[HSE06 hybrid DFT] monoclinic As1 O7 Sb1 Zn2 [C2/m]: calculated electronic band gap = 3.1 eV
[HSE06 hybrid DFT] cubic Ge1 Mg2 O4 [Fd3̄m]: calculated electronic band gap = 5.1 eV; vs measured: Ge1 Mg2 O4 (spinel, Fd-3m): optical gap = 5.1 eV (film, spectroscopic ellipsometry)
[PBE0] 2H-AlP, [11̄00] axis strained by +2%, remaining dimensions unchanged: calculated electronic band gap = 3.3 eV; vs measured: unstrained AlP (cubic, F-43m): band gap = 2.42 eV
[HSE06@PBE] cubic Ba2BiTaO6 [Fm-3m]: calculated electronic band gap = 3.8 eV; vs measured: Ba2BiTaO6 (R-3): band gap = 3.2 eV (film, 40 nm, optical absorption)
[DFT (PBE)] WTe₂ (tungsten telluride), two-dimensional crystal: calculated electronic band gap = 1.1 eV
[HSE06@PBE] HfZr3O8 [Amm2], +0.5% biaxial strain in the (010) plane: calculated electronic band gap = 6.2 eV
[B3PW91] monoclinic C1 Ge3 Si3 Sn1 [Cm], biaxial ε∥ = +3%, (001) plane: calculated electronic band gap = 0.9 eV
[SCAN] tetragonal ordered In₀.₂₅Ga₀.₇₅Sb [P4̄m2] (remark: doubtful: the cell isn't fully relaxed): calculated electronic band gap = 0.0 eV; vs measured: In0.25Ga0.75Sb (alloy, F-43m): band gap = 0.5 eV (polycrystal, 300 K, electrical and optical)